ZnO2 [Pa-3], W substituting for Zn, 1 in 8 | PBE0 | theoretical largest gap near E_F: 3.256 eV | theoretical electronic gap between occupied and empty levels: 3.256 eV [experimental value: ZnO2 (Pa-3): band gap = 4.6 eV (nanostructure, optical absorption)]
potassium phosphide (K2P3) [Fddd], neutral K_{i} defect, 40-atom supercell | BEEF-vdW | theoretical largest gap near E_F: 1.073 eV | theoretical electronic gap between occupied and empty levels: 0.000 eV
Ca4YIn5 intermetallic [P4/mmm], (110)-oriented surface, 10.7 Å thick | GGA-PBEsol | surface energy: 0.8 J m⁻²
tetragonal zircon bismuth orthovanadate, Al_{V} defect, 1 in every 6 substituted | HSE (remark: doubtful: it includes the strain energy of another functional's geometry) | ΔE_sub: 4.6 eV
ordered Sn0.5Si0.5C3 [I-4] | HSE12 | median optical transition energy: 8.129 eV
SSnTe [C2] | r²SCAN | lattice parameter a: 13.26 Å | unit-cell edge length b: 7.833 Å | c: 7.851 Å
strontium bismuth oxide (SrBi2O4) [C2/m], P_{O} defect (site 2 of 4), 1 in every 16 substituted | HSE (remark: doubtful: it includes the strain energy of another functional's geometry) | ΔE_sub: 4.3 eV
Sr2TiPtO6 [I4/m] | HISS | theoretical band-gap energy: 3.5 eV